Calculated properties

Br5 Ga1 K4 [I4], biaxial ε_∥ = +3%, (001) plane / HSE06 hybrid DFT / calculated minimum direct band gap: 4.470 eV
In4 S1 Se1 [C2/m] / rVV10 / formation energy per atom: -0.38 eV per atom
Hf1 Pt2 Zr3 [P4mm] / optB88-vdW / formation energy per atom: -0.79 eV per atom
Fe1 Ni2 Pt1 [P4/mmm] / PBEsol+DMFT / largest persistent d-electron local moment in the paramagnet: 2.699 Bohr magnetons / maximum equal-time d-shell moment: 2.880 Bohr magnetons
KLiBeTe2 [P3m1] / PET-OMAD-S+D3(BJ) (machine-learned potential) / bulk modulus B: 33 GPa
In4NP2As [R3m], at 4 GPa / DFT (PBEsol) / density of states within about 0.2 eV of the Fermi energy: 0.083 states/eV per atom
TiSnPtS6 [R3], at 6 GPa / SCAN+rVV10 / mean atomic volume: 18.4 Å³/atom
CdI2-type SnSe2, +1% uniaxial deformation along [0001] / LDA (VWN) / calculated minimum direct band gap: 0.992 eV; vs lab value: unstrained SnSe2 (P-3m1): smallest direct gap = 1.62 eV (optical measurement)
Al1 As2 Ga1 [P2/m] / HSE06 hybrid DFT / calculated band-gap energy: 0.69 eV
Au2 Pt3 [P-3m1], +3% (11-20) biaxial strain, out-of-plane dimension fixed / DFT (PBEsol) / density of states within about 0.2 eV of the Fermi energy: 1.019 states/eV per atom / E(ε) − E(0): 40.92 meV per atom / half-trace of the in-plane stress tensor (compression negative): 12.68 GPa
Ag2 Mg1 S4 Sn1 [P-42m] / DFT (PBEsol) / m_e*: 0.12 mₑ
scheelite CaWO4, applied [110]–[001] shear of +3.38% / DFT (PBEsol) / E(ε) − E(0): 1.332 meV per atom / shear stress σ_s: 0.971 GPa
B1 C1 Hf1 Zr1 [P4/mmm] / DFT-LDA / Debye temperature Θ_D from the average sound velocity: 538.8 K
BaCu2Te2 [P-3m1] / DD-r2SCANH / calculated band-gap energy: 1.41 eV
Al1 In2 Ir3 [P4/mmm], biaxial ε_∥ = +2.4%, (001) plane / DFT (PBEsol) / lowest ω_opt(Γ) (< 0 if imaginary): 63.10 1/cm
delafossite AgAlO2 [R-3m], under 3 GPa / DFT (PBEsol) / calculated minimum direct band gap: 2.803 eV
Cd1 Cl3 Fr1 [Pm-3m], applied [110]–[001] shear of +2.25% / HSE06 hybrid DFT / calculated minimum direct band gap: 3.516 eV
Cu3Au-type PtCu3 / PET-OMAD-S (machine-learned potential) / mean atomic volume: 12.3 Å³/atom
CaGa2O4 [P21] / SevenNet-0+D3(BJ) (machine-learned potential) / bulk modulus B: 53 GPa
Pt1 Ta2 [I4/mcm] / PET-OMat-S (machine-learned potential) / formation energy per atom: -0.43 eV per atom
Ag1 Cl1 Se1 Sr1 [P4/nmm] / DFT (PBEsol) / orientationally averaged effective hole mass (harmonic average): 0.600 mₑ / G_Hill: 19.98 GPa / isotropic Young's modulus in the Voigt–Reuss–Hill (VRH) scheme: 52.24 GPa / single-crystal elastic constant C11: 80.01 GPa / single-crystal elastic constant C12: 28.25 GPa
Si6 Ta1 V2 [C222] / r2SCAN+SOC / mean atomic volume: 13.2 Å³/atom
MgZn3Si4O12 [C2] / HSE12s (remark: doubtful: it includes the strain energy of another functional's geometry) / mixing energy relative to ZnSiO3 and MgSiO3 in the Ibam structure: -1.712 meV per atom
Ga1 Ni2 Si1 [P6_3/mmc] / SCAN (remark: doubtful: it includes the strain energy of another functional's geometry) / formation energy per atom: -0.34 eV per atom